compound	space group	system	method	remark	bulk modulus B_0 [GPa]	experimental value
ordered Ti2In0.5Al0.5C	P-6m2, #187	-	PET-OMat-S (machine-learned potential)	-	130	-
Tl2Ga2SbBi3	Pm, #6	-	MACE-MPA-0 (machine-learned potential)	-	28	-
Co4NiSi10	Immm, #71	-	PET-OMat-S (machine-learned potential)	-	164	-
TiNbCo4Al2	P-4m2, #115	-	PET-OMat-S (machine-learned potential)	-	176	-
ordered LaSb0.25As0.75	Pm-3m, #221	-	PBE	-	62	-
CuFe5Pt2	Cmmm, #65	-	MACE-MPA-0 (machine-learned potential)	-	172	-
Ca2ZnO3	Immm, #71	-	rigid-ion Morse (force field)	-	128	-
ordered Mg0.5Zn0.5Se	Cmmm, #65	-	SevenNet-l3i5 (machine-learned potential)	-	45	-
zinc-blende MgSe	F-43m	-	PBEsol	-	48	MgSe (Fm-3m): bulk modulus = 62.8 GPa (powder, energy-dispersive X-ray diffraction under pressure)
fcc Ni	-	-	PBEsol	-	231	bulk modulus = 183 GPa (fcc, polycrystal)
Zn2SSe	P4/mmm	-	SevenNet-l3i5 (machine-learned potential)	-	79	-
ordered In0.5Al2.5NAs2	Pmm2, #25	-	SevenNet-l3i5 (machine-learned potential)	doubtful: it relaxed to a cell whose proportions differ from the given one's by over 8%	83	-
FeSi-type RuSi	-	-	MACE-MPA-0 (machine-learned potential)	-	195	-
GeSSe	P3m1	-	PET-OMat-S+D3(BJ) (machine-learned potential)	-	37	-
ordered In0.5Ga0.25Al0.25N	P3m1, #156	-	PET-OMat-S (machine-learned potential)	-	142	-
ordered In0.5Al0.5As0.5P0.5	Pmn21, #31	cell parameters taken from InGaAsP	PET-OMat-S (machine-learned potential)	-	61	-
CaHgBi	F-43m	-	PET-MAD-S 1.6 (machine-learned potential)	-	49	-
L12 LuGa3	-	-	PBE	-	69	-
SnSeO4	Pnma	-	PBEsol	-	22	-
Na3AuO	Pm-3m, #221	-	PBE	-	31	-
BaPb2S3	P-3m1, #164	-	PBEsol	-	55	-
Ba2SrZr3O9	Amm2	-	rigid-ion Morse (force field)	doubtful	181	-
TiSi2C3	P63mc	-	PET-MAD-S 1.6 (machine-learned potential)	-	190	-
Re2S3Se	P3m1	-	PBE+D3(BJ)	-	50	-
Ca3MgO4	P4/mmm, #123	-	PBEsol	-	120	-
ordered MgSn0.5Si0.25Ge0.25O3	R3, #146	-	rigid-ion Morse (force field)	-	206	-
ordered Y3Sc0.5In0.5N4	C2/m, #12	-	PET-OMat-S (machine-learned potential)	-	157	-
CdHg5Te6	Pm, #6	-	PBE	-	34	-
antiperovskite Yb3SnO	Pm-3m, #221	-	MACE-MPA-0 (machine-learned potential)	-	69	-
WC-type HfN	-	-	PBEsol	-	259	HfN (Fm-3m): bulk modulus = 260 GPa
cubic perovskite PbMoO3	-	cell parameters taken from BaMoO3	PET-MAD-S 1.6 (machine-learned potential)	-	165	-
MnPt2Ni9	P-3m1, #164	-	SevenNet-l3i5 (machine-learned potential)	-	196	-